Computed values

formula; space group; case; theory; remark; electron affinity [eV]; measured
beta-InSe; P63/mmc; sheet, 1 layer; HSE06+D3(BJ)-ATM; -; 4.06; InSe (layered, R3m): electron affinity 4.45 eV (few layers)
In3GaTe2Se2; C2; (100) surface, 12.2 Å film; LDA; doubtful: the cells may differ in a second way, such as a distortion that only some of them made, so their differences needn't come from the stated change; 4.75; -
Cs₂InAlBr₄Cl₂ (100); I4/mmm; 15.8 Å thin film; PBEsol; doubtful: the cells may differ in a second way, such as a distortion that only some of them made, so their differences needn't come from the stated change; 2.52; -
Li3Al2GaO6; P31m; (10-10) surface, 13.9 Å film; r2SCAN; -; 3.81; -
I-Cu₂WS₄; I4̄2m; 2D slab, 1 layer thick; PBE+D3(BJ); -; 4.04; -
InGaAs₂ (100); Pmn2₁; 4.1 Å thin film; r2SCAN; -; 3.57; -
WMoO6; Pm; sheet, 1 layer; PBE0@PBE; doubtful; 6.89; -
AgBi₂S₃Br (010); P2₁/m; 10.0 Å thin film; rSCAN; -; 4.14; -